First-principles data

formula; space group; system; observed; theory; remark; result
orthorhombic TaCoAl; Imma; -; -; r2SCAN meta-GGA; -; compression modulus 192 GPa
triclinic Mg11Ga18S36; P1; -; -; HSE06 hybrid DFT; -; calculated band gap E_g 3.64 eV
Zr2SiPSe2; P-4m2; -; -; a learned potential, on a structure that the potential relaxed and DFT didn't; -; "mean atomic volume of the structure optimised with a machine-learned potential and not with DFT 17.99 Å³/atom; energy of formation ΔE_f from a machine-learned interatomic potential at the geometry optimized with that potential rather than DFT -1.281 eV per atom; ML-potential decomposition energy (negative if stable, structure relaxed by the potential and not by DFT) -8 meV/atom"
triclinic Sc3TaMo4O20; P-1; -; -; r2SCAN+U; -; volume 15.9 Å³/atom
tetragonal Ce4FeCo3Si4; P-42m; (001) face; -; r2SCAN meta-GGA; -; vacuum work function 2.20 eV
cubic Fe2NiGa; F-43m; -; -; r2SCAN meta-GGA; -; formation energy per atom -0.18 eV per atom
MnPdTeO6; P-31c; -; -; HSE06 (on a learned potential's structures, which DFT didn't relax again where its forces were small, with any size correction from that potential's own relaxations, and in HSE06's lattice); -; E_m (Cu_i, lowest-barrier path, HSE06) 0.14 eV
orthorhombic Ca2BiRu2O7; Cmc21; (100) face; -; RPBE; -; "RPBE ΔE_ads(*H) -0.61 eV; RPBE-calculated adsorption energy E_ads for OH -0.07 eV; RPBE-calculated ΔE_ads(H) − ΔE_ads(OH) -0.54 eV"
monoclinic Cu2MgSiTeSe3; Cm; -; -; r2SCAN+rVV10; -; "ρ 4.91 g/cm3; decomposition energy ΔE_d (compound minus competing phases) 56 meV/atom; energy of cohesion 3.72 eV per atom"
Bi2Se3; Pmmn; -; Bi2Se3 (rhombohedral tetradymite, R-3m): bulk modulus 53 GPa (300 K, high-pressure powder XRD); r2SCAN+rVV10; -; compression modulus 34 GPa
monoclinic Mo4Cr4Mn4Si23; C2; -; -; HSE06 hybrid DFT; -; "calculated direct gap E_g^dir 0.95 eV; calculated E_gap with SO coupling 0.89 eV"
orthorhombic Na2CuSb; Cmcm; elements: metals; -; r2SCAN+rVV10; -; formation energy of the most stable exchange antisite pair 1.24 eV
Mn4Nb2O9; P-3c1; -; -; r2SCAN+U; -; "modulus of rigidity 54 GPa; Young modulus 144 GPa"
monoclinic RhSnCl5; P21; (10-1) face; -; r2SCAN meta-GGA; -; specific surface energy 0.02 J m⁻²
SrLa7GaAl7O24; R3; -; -; r2SCAN meta-GGA; -; formation energy per atom -3.45 eV per atom
triclinic Cs8TaNbAs2S6; P1; -; -; HSE06+D3; -; "calculated E_gap with SO coupling 2.55 eV; ρ 4.46 g/cm3; decomposition energy ΔE_d (compound minus competing phases) 55 meV/atom"
B9C2N9; P-6m2; -; -; r2SCAN+rVV10; -; "modulus of rigidity 103 GPa; Young modulus 251 GPa"
pyrochlore La2Ir2O7; -; -; -; r2SCAN meta-GGA; the magnetic order is undecided; magnetization M 0.00 μB per atom
Na4W5S20; P1; -; -; r2SCAN+rVV10; -; decomposition energy ΔE_d (compound minus competing phases) 50 meV/atom
GdAg24InRh6F48; P-1; -; -; r2SCAN meta-GGA; -; volume 14.1 Å³/atom
tetragonal ScCoGe; I4/mmm; -; -; r2SCAN meta-GGA; -; compression modulus 107 GPa
tetragonal Sc2BiO; P4/nmm; -; -; r2SCAN+rVV10; -; compression modulus 98 GPa
rhombohedral CdScO2; R-3m; -; -; r2SCAN meta-GGA; -; "modulus of rigidity 42 GPa; Young modulus 112 GPa"
monoclinic LaLu(BO3)2; P21/m; (210) face; -; r2SCAN meta-GGA; -; specific surface energy 0.66 J m⁻²